We ran r²SCAN+U on Ti2NbO5 [P1] (remark: the magnetic order is undecided) and found that its magnetic moment per atom is 0.12 μB/atom.

When GaNb3N6 [Amm2] is calculated with r²SCAN, the E_form is -0.78 eV atom⁻¹.

When InSn2Sb [R3m] is calculated with r²SCAN+rVV10, the atomic volume is 35.0 A^3/atom.

We ran r²SCAN+U on AgFeGeO4 [I-4] and found that its atomic volume is 15.0 A^3/atom.

When NaTaWN4 [P-1] is calculated with r²SCAN, the atomic volume is 13.0 A^3/atom.

When RbCd2MnO4(OH)4 [P-1] is calculated with r²SCAN, the calculated band gap is 0.50 eV.

When Li2MgCdHfO5 [Cm] is calculated with HSE06, the calculated band gap is 4.95 eV.

We ran r²SCAN on BaIn2Sn2Sb2 [R-3m] and found that its density is 5.62 g cm⁻³, its energy above the lowest-energy combination of other phases is -5 meV per atom, its cohesive energy (E_coh) is 3.11 eV atom⁻¹ and its N(EF) is 0.00 per eV per atom.

We ran r²SCAN+rVV10 on RhAs4 [C2/c] and found that its density is 6.72 g cm⁻³, its energy above the lowest-energy combination of other phases is 134 meV per atom, its cohesive energy (E_coh) is 3.88 eV atom⁻¹ and its N(EF) is 0.30 per eV per atom.

We ran r²SCAN on CmCoSi [Pnma] and found that its atomic volume is 17.0 A^3/atom.

We ran r²SCAN on VO(AsO4) [Pnma] and found that its atomic volume is 13.0 A^3/atom. Experimentally, VO(AsO4) (P21/c) has a volume of 11.92 Å³/atom (298 K, diffraction).

We ran r²SCAN+U on Mn2SiO4 olivine and found that its density is 4.12 g cm⁻³. When Mn2SiO4 (Pnma) is measured, the density is 4.2 g/cm³ (tephroite).

We ran r²SCAN+rVV10 on Sc4As2S3 [Immm] and found that its E_form is -1.90 eV atom⁻¹.

We ran r²SCAN+rVV10 on MgPNS2 [P4_2/mcm] and found that its calculated band gap is 2.78 eV.

We ran G0W0@HSE06 with spin-orbit coupling on LiCdBi [Pnma] (start: HSE06) and found that its class margin from G₀W₀ quasiparticle energies is 0.46 eV, its signed inversion gap at the G0W0 level (negative when bands are inverted) is -0.46 eV and its lasting inversion energy from one-shot GW is -0.46 eV.

We ran r²SCAN on VNiC [Cmcm] and found that its calculated band gap is 0.00 eV.